First-principles data

We ran BLYP on a V_Zr^0 center (next to 4 N and 2 O) in Zr5N5O2 (C2/m, #12) (36-atom simulation cell) (remark: doubtful: the average over energy may be far from the value at the Fermi level itself, and can even change the other way) and found that its electronic DOS in a window of about ±0.4 eV centered on the Fermi energy is 0.155 states/eV per atom.
When Li2AlGaSe4 (Pc) is calculated with optB88-vdW, the calculated band gap E_g is 2.4 eV.
We ran PET-OMat-S (machine-learned potential) on Pd8AuIn2 (Immm, #71) and found that its average volume per atom is 17 A^3/atom.
We ran r²SCAN on TiSnS3Se(110) surface (Imm2, #44) (5.0 Å thin film) and found that its electronic DOS in a window of about ±0.2 eV centered on the Fermi energy is 0.245 states/eV per atom.
When a P_In^0 center in ordered In0.25Ga0.75P0.75As0.25 (Amm2, #38) (32-atom simulation cell) is calculated with revPBE0 (remark: doubtful), the calculated largest gap near E_F is 1.006 eV.
We ran GGA-PBEsol on TiGeO4(100) surface (I-4m2, #119) (3.7 Å thin film) and found that its ionisation energy is 8.2 eV.
We ran MACE-MPA-0 (machine-learned potential) on a neutral Ni-on-Te antisite (5-fold site) in Ni6AlTe2 (Cm) (36-atom cell, from the pure elements) and found that its defect formation enthalpy ΔH_f is 2.8 eV.
We ran HSE on La3Co (Pnma, #62) and found that its calculated band gap E_g is 0.0 eV. In the lab, it shows a band gap of 0 eV (a metal, no gap).